DFT results

r²SCANh gives Ba3MgTa2O9 (P-3m1) a computed bandgap of 4.7 eV.
HSE06 gives LiSiON (Iba2, No. 45) a computed bandgap of 6.3 eV.
PBE predicts that HgAsO$_{3}$ (P-31m, No. 162) has a computed bandgap of 1.1 eV.
HSE06 predicts that InI (P4/nmm, No. 129) has a computed bandgap of 1.3 eV.
PBE predicts that Ir$_{2}$S$_{3}$ (Pbcn, No. 60) (non-spin-polarized) has a computed bandgap of 0.7 eV.
HSEsol predicts that NbCsI$_{4}$Cl$_{2}$ (C2/m, No. 12) has a computed bandgap of 1.6 eV.
HSE06 predicts that PON (Pca2$_{1}$, No. 29) has a computed bandgap of 6.1 eV.
HSE06 predicts that Pb$_{2}$BaCl$_{6}$ (P31c, No. 159) has a computed bandgap of 4.4 eV.
r2SCAN gives LiV(PO4)F (P-1) a computed bandgap of 0.7 eV.
r²SCAN+rVV10 predicts that Re$_{2}$VO$_{8}$ (P-3m1, No. 164) has a computed bandgap of 0.6 eV.
HSE06 predicts that Na$_{4}$Si$_{5}$N$_{8}$ (C2, No. 5) has a computed bandgap of 4.8 eV.
r2SCAN gives PtLaSi (P6$_{3}$/mmc, No. 194) a computed bandgap of 0.0 eV. Measurements on PtLaSi (tI12, I41md) find a band gap of 0 eV (a metal, no gap).
HSE06 predicts that BiPdLa (P6$_{3}$/mmc, No. 194) has a computed bandgap of 0.0 eV. Experimentally, BiPdLa (F-43m) has a band gap of 0.05 eV (polycrystal, Arrhenius slope of high-temperature resistivity).
HSE06 gives BaNaSeF (P4/nmm, No. 129) a computed bandgap of 3.8 eV.
HSE06 gives h-BN a computed bandgap of 5.5 eV. As measured, BN (P63/mmc) has a band gap of 6.0 eV (hexagonal, direct).
HSEsol predicts that PdHg$_{2}$Rb$_{2}$Cl$_{8}$ (C2/m, No. 12) has a computed bandgap of 3.4 eV.
HSE06 predicts that MgB$_{2}$F$_{8}$ (P2$_{1}$, No. 4) has a computed bandgap of 10.5 eV.
HSE06 predicts that MgCaCs$_{2}$F$_{6}$ (Fm-3m, No. 225) has a computed bandgap of 9.4 eV.
HSE06 gives Na$_{4}$SO$_{5}$ (C2/c, No. 15) a computed bandgap of 4.4 eV.
r2SCAN predicts that EuSr$_{3}$O$_{4}$ (Pm-3m, No. 221) has a computed bandgap of 0.0 eV.
r²SCAN+U+rVV10 predicts that FeOCl (Pmmn, No. 59) has a computed bandgap of 2.1 eV. Experiment gives it a band gap of 1.9 eV.
GW (G₀W₀@r²SCAN) gives Na$_{2}$S (Pmm2, No. 25) (start: r²SCAN) a computed bandgap of 3.2 eV.
HSE06 predicts that SnCa$_{2}$ (Pnma, No. 62) has a computed bandgap of 0.4 eV. Experimentally, it has a band gap of 0.9 eV (298 K, from conductivity slope or optical absorption edge, not stated which).
HSE06 predicts that Sn$_{2}$P$_{2}$Se$_{6}$ (P2$_{1}$/c, No. 14) has a computed bandgap of 1.7 eV. Measurements on it find a band gap of 1.73 eV (single crystal).